Computed values

Formula & Space group & System & Functional & Remark & Result & experimental value \\
\hline
Cu2InGaO4 & P2/m & - & PW91 & - & hole mass (harmonic mean over directions) 1.232 m_e & - \\
Pb$_{2}$SnI$_{6}$ & P3m1 & - & MS2 & - & mean electron mass 0.40 electron masses & - \\
HfZr$_{2}$TiN$_{4}$ & P2/m & - & r2SCAN meta-GGA & - & energy of formation -1.96 eV per atom & - \\
SnCdGe$_{2}$N$_{4}$ & Cm & - & DFT (PBE) & doubtful: the gap is so narrow that the bands may be inverted & mean electron mass 0.44 electron masses & - \\
NbWMo2Ge8 & Pmmm & -1% uniaxial strain along [100] & MACE-MPA-0 (machine-learned potential) & - & energy relative to the unstrained cell 1.142 meV/atom; uniaxial stress, positive in tension -2.328 GPa & - \\
BaSrCuO3 & Imm2 & - & DFT (PBE) & - & density of states within about 0.2 eV of the Fermi level 0.118 states/eV per atom & - \\
Ti3Fe3Sn2 & P-6m2 & - & MACE-MPA-0 (machine-learned potential) & - & lowest optical phonon at the zone centre (negative if imaginary) 67.48 cm⁻¹ & - \\
Li$_{2}$NbAsO$_{6}$ & R3 & - & SevenNet-l3i5 (machine-learned potential) & - & volume 10.8 Å³ per atom & - \\
Cu$_{3}$PTe$_{4}$ & I$\bar{4}$2m & (100) biaxial strain, ε = -2% & DFT (PBEsol) & - & volume 24.6 Å³ per atom & - \\
marcasite-type RuSb$_{2}$ & - & - & HSE06 hybrid DFT & - & calculated band gap 0.57 eV & band gap = 0.29 eV (marcasite, single crystal, electrical resistivity) \\
CsMgF$_{3}$ & Pm$\bar{3}$m & - & DFT (PBEsol) & - & static permittivity 7.5 & - \\
PdAu & Imma & - & LAK & doubtful & density of states within about 0.4 eV of the Fermi level 0.578 states/eV per atom & - \\